Task: estimate the r2SCAN+rVV10 result for iron disulfide (FeS2) in I-42d.
Answer: bulk modulus K 24 GPa
When FeS2 (pyrite, Pa-3) is measured, the bulk modulus is 148 GPa (298 K, Drickamer press XRD compression).

Task: estimate the r2SCAN+rVV10 result for PdCrSe3 in P-31m.
Answer: net magnetization 0.00 μB per atom

Task: estimate the r2SCAN+rVV10 result for niobium monoselenide (NbSe) in P2_1/m (NM calculation).
Answer: ΔE_f -0.70 eV/atom

Task: estimate the DFT (r2SCAN) result for Fe3Co3C in Pbcm.
Answer: volume 10.1 Å3/atom

Task: estimate the DFT (r2SCAN) result for LiFeRh4Al6 in P-3m1.
Answer: largest local moment 2.01 μ_B, net magnetization 0.00 T, magnitude of the spin polarization at the Fermi level 0.00 % and energy of the lowest non-ferromagnetic order relative to the ferromagnetic state -14 meV per magnetic atom

Task: estimate the DFT (r2SCAN) result for SrFe4Si2P2 in C2/m (remark: the magnetic order is undecided).
Answer: net magnetization 0.00 μB per atom

Q: What does DFT (r2SCAN) give for CuHg2NiO4 in P2/c?
A: The bulk modulus K is 117 GPa.

Task: estimate the DFT (r2SCAN) result for Mn7Ir4Ga in I-4m2.
Answer: calculated band-gap energy 0.00 eV

Task: estimate the DFT (r2SCAN) result for Mn2FeCo in P4mm.
Answer: volume 12.3 Å3/atom

Task: estimate the DFT (r2SCAN) result for TaMoCrC in P2_1/c.
Answer: ΔE_f 0.04 eV/atom

Q: What does DFT (r2SCAN) give for YMnScS4 in Imma?
A: The calculated band-gap energy is 1.69 eV.

Q: What does DFT (r2SCAN) give for ScIrH6 in R-3m?
A: The modulus of rigidity (G) is 42 GPa and the elastic modulus is 109 GPa.

Q: What does a learned potential, on a structure that the potential relaxed and DFT didn't give for Li3WO5H in P-1?
A: The equilibrium volume V_0 from ML force field relaxation only (no DFT relaxation) is 9.27 Å3/atom, the formation energy from a machine-learning potential on its own relaxed structure without DFT relaxation is -2.172 eV/atom and the MLP-predicted formation energy with respect to competing phases for a structure relaxed by the MLP only, without DFT is 47 meV/atom.

Q: What does r2SCAN+U give for TiRuO4 in I4_1md?
A: The largest local moment is 0.97 μ_B, the net magnetization is 0.00 T, the magnitude of the spin polarization at the Fermi level is 0.00 % and the energy of the lowest non-ferromagnetic order relative to the ferromagnetic state is -137 meV per magnetic atom.

Task: estimate the DFT (r2SCAN) result for AuGeNbO5 in P3.
Answer: ΔE_f -1.87 eV/atom

Task: estimate the r2SCAN+U result for brannerite UTi2O6.
Answer: volume 12.6 Å3/atom
In experiments on UTi2O6 (C2/m), the volume is 12.45 Å³/atom (diffraction).

Q: What does DFT (r2SCAN) give for InTi3N3 in P63/mmc?
A: The volume is 11.3 Å3/atom.

Task: estimate the r2SCAN+rVV10 result for HoMnPS in C2/m.
Answer: density 5.62 g cm⁻³ and signed distance to the hull of all other phases (positive above) 107 meV/atom

Q: What does DFT (r2SCAN) give for Eu3Cu2Se4 in R-3m?
A: The ΔE_f is -1.56 eV/atom.

Task: estimate the DFT (r2SCAN) result for Tl5PbSi3 in R3m.
Answer: density 8.22 g cm⁻³, signed distance to the hull of all other phases (positive above) 324 meV/atom, E_coh per atom 2.71 eV/atom and density of states at the Fermi level 0.31 per eV per atom

Q: What does r2SCAN+rVV10 give for Fe4VSe5 in P2_1/m (remark: the magnetic order is undecided)?
A: The largest local moment is 3.13 μ_B, the net magnetization is 0.00 T, the magnitude of the spin polarization at the Fermi level is 0.00 % and the energy of the lowest non-ferromagnetic order relative to the ferromagnetic state is -232 meV per magnetic atom.

Q: What does r2SCAN+U+rVV10 give for AgFe(SeO3)2 in R-3?
A: The largest local moment is 4.02 μ_B, the net magnetization is 0.00 T and the energy of the lowest non-ferromagnetic order relative to the ferromagnetic state is -17.3 meV per magnetic atom.

Task: estimate the DFT (r2SCAN) result for ilmenite-type MgSnO3 in R-3.
Answer: density 5.62 g cm⁻³, signed distance to the hull of all other phases (positive above) 9 meV/atom and E_coh per atom 5.01 eV/atom

Q: What does DFT (r2SCAN) give for KHf10Ta20Te10 in I4/m?
A: The density is 11.12 g cm⁻³, the signed distance to the hull of all other phases (positive above) is 82 meV/atom, the E_coh per atom is 6.36 eV/atom and the density of states at the Fermi level is 0.85 per eV per atom.